DFT results

| Crystal | Symmetry | measured | Theory | Remark | Cell volume per atom [Å³ per atom] |
|---|---|---|---|---|---|
| cesium hexachloroplumbate(IV) (Cs2PbCl6) | P-3m1, trigonal | Cs2PbCl6 (Fm-3m): volume 31.38 Å³/atom (diffraction) | SevenNet-l3i5 (machine-learned potential) | doubtful: it relaxed to a cell whose proportions differ from the given one's by over 8% | 38.0 |